## Ru
DFT (PBEsol) results
average volume per atom: 13.3 Å^3/atom
experiment: volume = 13.55 Å³/atom (diffraction)

## beta-GaN, under biaxial strain of +1% in the (110) plane
r2SCAN+D4 results
average volume per atom: 11.5 Å^3/atom
experiment: unstrained GaN (P63mc): volume = 11.52 Å³/atom (diffraction)

## B1 ZrN
DFT (LDA) results
average volume per atom: 11.7 Å^3/atom
experiment: volume = 11.99 Å³/atom (diffraction)

## GaIn₂BBi₄ (P3m1)
PET-OMat-S (machine-learned potential) results
average volume per atom: 33.7 Å^3/atom

## InGa₂As₂Sb (Imm2)
DFT (PBEsol) results
average volume per atom: 26.3 Å^3/atom

## SnSi₅Ge₆ (Pmm2), [100] axis strained uniaxially by -0.5%
GFN1-xTB (tight binding) results
average volume per atom: 23.7 Å^3/atom

## ordered Hg₀.₂₅Mg₀.₇₅S (Cm)
SevenNet-0 (machine-learned potential) results
average volume per atom: 24.1 Å^3/atom

## sinoite (Si₂N₂O), under biaxial strain of -3% in the (001) plane
PET-OMat-S (machine-learned potential) results
average volume per atom: 11.5 Å^3/atom
experiment: unstrained Si2N2O (Cmc21): volume = 11.81 Å³/atom (diffraction)

## ordered Sn₀.₅Ge₀.₅ (F4̄3m)
DFT (PBEsol) results
average volume per atom: 28.6 Å^3/atom

## ordered In₀.₅Ga₁.₅O₃ (Cm)
PET-OMat-S (machine-learned potential) results
average volume per atom: 11.9 Å^3/atom

## orthorhombic La₂Ti₂O₇ (Cmc2₁), under biaxial strain of -0.75% in the (001) plane
PET-OMat-S (machine-learned potential) results
average volume per atom: 13.0 Å^3/atom
experiment: unstrained La2Ti2O7 (P21): volume = 12.65 Å³/atom (diffraction)

## Sn2SSe (R-3m)
DFT (LDA) results
average volume per atom: 24.4 Å^3/atom

## brookite TiO₂ (Pbca)
rigid-ion Morse (force field) results
average volume per atom: 10.8 Å^3/atom
experiment: volume = 10.72 Å³/atom (diffraction)

## NbTaCo4 (F-43m)
SevenNet-0 (machine-learned potential) results
average volume per atom: 12.8 Å^3/atom

## ScMn₅Sn₂C₂ (I4/mmm)
DFT (PBE) results
average volume per atom: 14.2 Å^3/atom

## LaNi₂Zn (P6₃/mmc)
DFT (PBE) results
average volume per atom: 16.6 Å^3/atom

## Mo (Fm-3m)
spline MEAM (force field) results
average volume per atom: 15.2 Å^3/atom
experiment: Mo (Im-3m): volume = 15.58 Å³/atom (diffraction)

## Sc₅InN₆ (C2/m)
DFT (PBEsol) results
average volume per atom: 11.4 Å^3/atom

## ordered In₀.₂₅Ga₀.₇₅As (Amm2), under biaxial strain of +3% in the (001) plane
GFN1-xTB (tight binding) results
average volume per atom: 24.9 Å^3/atom

## TiSO₅ (Pnma)
PET-OMAD-S (machine-learned potential) results
average volume per atom: 13.7 Å^3/atom
experiment: volume = 12.95 Å³/atom (298 K, diffraction)

## Ba4PbSn5O15 (P4/mmm), +1% biaxial strain in the (001) plane
PET-OMAD-S (machine-learned potential) results
average volume per atom: 14.1 Å^3/atom

## Tb₃FeB₇ (Cmcm)
DFT (PBE) results
average volume per atom: 11.5 Å^3/atom

## PbSnSeTe (R3m), under biaxial strain of -2.4% in the (0001) plane
DFT (LDA) results
average volume per atom: 28.1 Å^3/atom

## MgSn₅O₆ (Cm)
MACE-MPA-0+D3(BJ) (machine-learned potential) results
average volume per atom: 17.9 Å^3/atom